In the lab, BeO (P63mc) shows a band gap of 10.6 eV. Calculations on wurtzite BeO (P63mc) with DSH yield a calculated E_gap of 11.48 eV.
As measured, C34H42N6NiS4 (P-1) has a volume of 10.96 Å³/atom (296 K, diffraction). With r2SCAN+D3(BJ), we obtain for C34H42N6NiS4 (P-1) a mean atomic volume of 10.0 Å³ per atom.
As measured, CoAsS (cobaltite, Pca21) has a density of 6.33 g/cm³ (from specific gravity). Calculations on CoAsS (cobalt arsenic sulfide) (Pmn2_1) (starting from the P21 structure) with r2SCAN yield a mass density of 6.261 g/cm^3, an avg. NN distance r_NN of 2.267 Å, a cell parameter a of 3.464 Å, a cell length b of 4.583 Å, a cell parameter along the c axis of 5.543 Å and a shortest Co–X distance (X any atom) of 2.244 Å.
As measured, Cr2B (tetragonal, I4/mcm) at ambient pressure has a band gap of 0 eV (metallic, no gap). Calculations on tetragonal dichromium boride (at p = 1.5 GPa) with r2SCAN yield a calculated E_gap of 0.00 eV.
With HSE06, we obtain for the technetium platinum oxide TcPt3O6 (Cmmm) (biaxially strained by +3% in the (010) plane) a mean atomic volume of 11.6 Å³ per atom.
With TASK, we obtain for BSe (R-3m) (at 3 GPa) an average electron effective mass of 0.34 m₀.
With PBEsol, we obtain for PbMgSe2 (Pmc21) an E_form of -0.76 eV per atom.
Calculations on the platinum ruthenium nickel silicide PtRuNiSi3 (Pm) with r2SCAN yield a mean atomic volume of 13.0 Å³ per atom.
Calculations on ordered Sn0.45Ge0.15Si0.4 (C2) with PBEsol yield a mean atomic volume of 26.5 Å³ per atom.
With HSE06, we obtain for the barium yttrium lithium telluride BaYLiTe3 (P2_1/m) a mass density of 5.054 g/cm^3, an avg. NN distance r_NN of 2.983 Å, a cell parameter a of 9.357 Å, a cell length b of 4.515 Å, a cell parameter along the c axis of 9.922 Å and a lattice parameter β (conventional cell) of 105.1 °.
With r2SCAN, we obtain for the iron cobalt silicide FeCoSi (P3m1) (biaxially strained by +1% in the (11-20) plane) a net magnetic moment μ of 1.00 μB per atom.
With PET-MAD-S 1.6 (machine-learned potential), we obtain for AuSbTe2 (Amm2) a mean atomic volume of 27.1 Å³ per atom.
Calculations on the lead zinc telluride PbZnTe2 (R3m) (biaxially strained by +1% in the (0001) plane) with r2SCAN+D3(BJ) (remark: without LO-TO splitting) yield a top zone-centre optical mode of 206 cm⁻¹.
Calculations on ordered NaInS1.5Te0.5 (C2) (at the lattice parameters of Ag2In2S3Te) with AM05 (remark: doubtful) yield a m_h* (harmonic average over directions) of 0.599 m₀.
With HSE06, we obtain for the gadolinium zirconium oxide Gd3ZrO (P-4m2) a DOS within ~0.4 eV of E_F of 0.612 states/eV per atom and a highest spin magnetic moment among all atomic sites of 7.149 Bohr magnetons.
With rev-vdW-DF2, we obtain for Ge4SeS3 (Pm) (Pm order with 50% unlike pairs) a relative energy E_rel (reference: Cm ordering) of -1.585 meV per atom.
With r2SCAN+D3(BJ), we obtain for C10H12N2O8S2 (P-1) (biaxially strained by -2% in the (001) plane) (remark: doubtful) an average electron effective mass of 3.94 m₀.
Calculations on the rubidium magnesium antimonide RbMg4Sb3 (P4/mmm) with HSE06 yield an average electron effective mass of 0.36 m₀.
Calculations on Rb2PdBrCl2I (Amm2) with HSE06 yield a cell parameter a of 4.582 Å, a cell length b of 11.54 Å, a cell parameter along the c axis of 9.902 Å, a mass density of 3.521 g/cm^3 and an avg. NN distance r_NN of 2.696 Å.
With HSE06, we obtain for Y5LiIn4 (P4/mmm) a calculated E_gap of 0.00 eV.
With rev-vdW-DF2, we obtain for SbSe2 (C2/m) (starting from the C2 structure) an E_form of -0.22 eV per atom.
Calculations on YBr3 (yttrium(III) bromide) (Pmmn) with HSE06 yield a calculated E_gap of 4.27 eV.
Calculations on Mo2Co2Al (Immm) with SevenNet-0 (machine-learned potential) yield an E_form of -0.09 eV per atom.
Calculations on intermetallic NbAuGa (P-6m2) (at the lattice parameters of ZrAuGa) with OFR2 yield a DOS within ~0.4 eV of E_F of 0.799 states/eV per atom.
With HSE06, we obtain for the rubidium lithium iridium chloride RbLiIrCl6 (P312) a net magnetic moment μ of 0.11 μB per atom.
With SevenNet-0 (machine-learned potential), we obtain for intermetallic HfPdCuIn (F-43m) a mean atomic volume of 17.3 Å³ per atom.
With PET-OMat-S (machine-learned potential), we obtain for intermetallic NiCu2Sn4 (R-3m) a mean atomic volume of 19.9 Å³ per atom.
Calculations on the sodium lithium tungsten oxide NaLi2WO4 (I-42m) with PBEsol yield a mean atomic volume of 11.9 Å³ per atom.
Calculations on Y2Si2O7 (yttrium pyrosilicate) (Fd-3m) with SCAN yield a m_h* (harmonic average over directions) of 1.485 m₀.
Calculations on MnP-type molybdenum monoarsenide (strained +4.5% in shear between [001] and [010]) with r2SCAN yield a calculated E_gap of 0.00 eV.
With PET-OMAD-S+D3(BJ) (machine-learned potential), we obtain for the rubidium mercury gallium telluride RbHg2GaTe4 (I222) (remark: doubtful: it relaxed to a cell whose proportions differ from the given one's by over 8%) a mean atomic volume of 32.2 Å³ per atom.
With r2SCAN+rVV10, we obtain for TaP (tantalum phosphide) (I4_1md) (uniaxial strain ∥ [001]: +2%) a mean atomic volume of 15.8 Å³ per atom.